Calculations on Ag2Tl (Cm, No. 8) with r2SCAN (remark: without LO-TO splitting) yield a maximum zone-center phonon frequency (no LO-TO splitting) of 152 cm-1.
Calculations on Ca2Sc2O5 (C2/m, No. 12) with PBEsol yield a bulk modulus B of 143 GPa.
Calculations on BeZn3STe3 (R3m, No. 160) with LDA yield a formation energy of -0.47 eV per atom.
With evGW0@r²SCAN, we obtain for Ag2In2SeS3 (C2, No. 5) (+1.5% (001) biaxial strain, out-of-plane dimension fixed) a computed minimum vertical band gap of 1.154 eV.
As measured, GaAl2N3 (alloy, P63mc) has a band gap of 4.87 eV (film, optical transmittance and reflectance). Calculations on GaAl2N3 (P-3m1) (-1% uniaxial strain along [11-20]) with PBEsol yield a computed minimum vertical band gap of 3.923 eV.
Calculations on CaCoPtO6 (P312, No. 149) with PBEsol yield a lowest q = 0 optical phonon frequency ν_opt (minus sign if imaginary) of 158.7 cm-1.
With M06-HF, we obtain for ScAl3N4 (Amm2) a computed energy band gap of 9.73 eV.
With PBEsol, we obtain for Sc2CoPd (P4/mmm, No. 123) a lowest q = 0 optical phonon frequency ν_opt (minus sign if imaginary) of 122.0 cm-1.